Computed values

FeRuPtAu5 [Pmm2, orthorhombic] by SOGGA → net moment 0.53 μB per atom
rorisite (CaFCl) [P4/nmm], -1.2% biaxial strain in the (001) plane by DD-r²SCANH → calculated band gap 9.24 eV
Sn4Se5 [I4/m, tetragonal], sheared by +1.5% between the [100] and [001] axes by HSE → calculated band gap 0.00 eV
CaRhAs [P2_13, cubic], at 4 gigapascals by r²SCAN → volume 20.6 Å³ per atom
caesium lead bromide (CsPbBr3) [Cmcm, orthorhombic], +1% uniaxial deformation along [100] by GGA-PBEsol → volume 37.2 Å³ per atom [expt.: unstrained CsPbBr3 (Pnma): volume 39.66 Å³/atom (293 K, diffraction)]
WNb [Cmme, orthorhombic] by GGA-PBEsol → volume 16.5 Å³ per atom
AuAgBr5 [C2/m, monoclinic] by SG4 (remark: doubtful: the cells may differ in a second way, such as a distortion that only some of them made, so their differences needn't come from the stated change) → density of states within about 0.2 eV of the Fermi level 0.381 states/eV per atom
Pd2Cd [P6_3/mmc, hexagonal] by SCAN+rVV10 → volume 16.2 Å³ per atom
Ag4Ir5 [I4/mmm, tetragonal] by OFR2 (remark: doubtful: it includes the strain energy of another functional's geometry) → energy of formation 0.10 eV per atom
CoRh4Ni2Cu [P4mm], on the lattice of CoPt4Ni2Cu by HSE → net moment 1.07 μB per atom
Co5Al4 [I4/mmm], -4.5% biaxial strain in the (001) plane by LDA → net moment 0.27 μB per atom
Sn2PtSe6 [C2/m, monoclinic], biaxially strained by +2% in the (001) plane by HSE → calculated smallest direct gap 1.458 eV